Li3V6O13 (C2/m): theory against experiment

Volume: calculated: PBE+U 11.09 Å³/atom | experiment: 10.53 Å³/atom (295 K, diffraction)